DFT results

Within HSE06 hybrid DFT, C₂CaCoCr [No. 119] (parallel (FM) spin order) (remark: doubtful) is found to have a largest spin moment on one atom of 1.753 μB.
ordered MoBr₃.₅Cl₀.₅ [No. 8] was studied in HSE06 hybrid DFT, where its largest spin moment on one atom equals 0.884 μB.
Within DFT (PBEsol), PrTiGe [P4/nmm] (+2.4% biaxial strain in the (100) plane) is found to have a largest spin moment on one atom of 2.073 μB, an energy relative to the unstrained cell of 0.102 meV/atom and a mean in-plane stress, positive in tension of 2.292 GPa.
CdLa₂MnO₆ [No. 146] (R3 chemical order, 57% hetero-pairs) was studied in DFT (PBEsol), where its largest spin moment on one atom equals 2.519 μB and its energy relative to the R-3 order equals 58.08 meV/atom.
MgMnSe2 [P-4m2] was studied in WC, where its largest spin moment on one atom equals 4.183 μB, its magnetocrystalline anisotropy (positive for an easy axis) equals 0.026 meV/atom, its magnetocrystalline anisotropy per volume (positive for an easy axis) equals 0.167 MJ/m³ and its orbital moment of the most magnetic element equals 0.014 μB.
Within HSE06 hybrid DFT, SrBiFeNbO6 [R3] (-0.75% biaxial strain in the (0001) plane) is found to have a largest spin moment on one atom of 3.584 μB, an energy relative to the unstrained cell of 1.254 meV/atom and a mean in-plane stress, positive in tension of -2.049 GPa.
Within DFT-LDA, Al₅Co₂Ni₂Pt [No. 160] (remark: doubtful) is found to have a largest spin moment on one atom of 0.001 μB.
As₂CsO₇V [No. 5] was studied in r2SCAN meta-GGA, where its largest spin moment on one atom equals 1.854 μB.
NdO₆RuSr₂ [No. 225] was studied in r2SCAN meta-GGA (remark: doubtful), where its largest spin moment on one atom equals 2.553 μB.
FeGe₂Nb [No. 59] (AFM ↑↓↑↓) was studied in r2SCAN meta-GGA, where its largest spin moment on one atom equals 2.533 μB.
Within WC, CsFeLiS₂ [No. 67] (spin spiral with a rotation angle of 120°) is found to have a largest spin moment on one atom of 2.815 μB and an energy relative to the parallel start of 69.48 meV per Fe atom.
Within PBEsol+SOC, CsUAuSe3 [Cmcm] is found to have a largest spin moment on one atom of 1.700 μB and a largest orbital moment on one atom, in size of 2.586 μB.
MoO₅V [No. 85] was studied in r2SCAN meta-GGA, where its largest spin moment on one atom equals 0.967 μB. Measurements on it find an ordered moment of 0.41 μB (for V, 2 K, neutron powder diffraction).
Cu₃Ge₄O₁₂Sr [No. 204] was studied in AM05, where its largest spin moment on one atom equals 0.570 μB.
Within DFT (PBE), B₆Mg₃Ni₂₀ [No. 225] is found to have a largest spin moment on one atom of 0.000 μB.
CuFeO₂ [No. 194] (spin spiral with a rotation angle of 90°) was studied in AM05+U (remark: doubtful: it relaxed to a cell whose proportions differ from the given one's by over 8%), where its largest spin moment on one atom equals 4.363 μB and its energy relative to the parallel start equals -4.037 meV per Fe atom. Measurements on CuFeO2 (R-3m) find an ordered moment of 4.4 μB (for Fe, by neutron diffraction).
Within HSE06 hybrid DFT, AlFeRu₂ [No. 225] (parallel (FM) spin order) is found to have a largest spin moment on one atom of 3.389 μB.
Within DFT (PBEsol), Co₃MnPt₂ [No. 12] is found to have a largest spin moment on one atom of 2.867 μB.
Within HSE06 hybrid DFT, FeMgO₆Y₂ [No. 12] (pressurized to 6 GPa) is found to have a largest spin moment on one atom of 1.924 μB.
Within DFT (PBEsol), PuS [No. 221] (remark: doubtful) is found to have a largest spin moment on one atom of 5.138 μB.
Within HSE06 hybrid DFT, CrCsTe₂ [No. 160] ((0001) in-plane biaxial strain of +1%) is found to have a largest spin moment on one atom of 3.378 μB.
Within r2SCAN0, VGaF3 [Pm-3m] (+1% biaxial strain in the (001) plane) is found to have a largest spin moment on one atom of 2.432 μB, an energy relative to the unstrained cell of 1.643 meV/atom and a mean in-plane stress, positive in tension of 1.838 GPa.
Within MS1, NaNdSe₂ [No. 166] is found to have a largest spin moment on one atom of 2.654 μB.
Br₂I₄Rb₂V [No. 139] was studied in WC, where its largest spin moment on one atom equals 1.110 μB.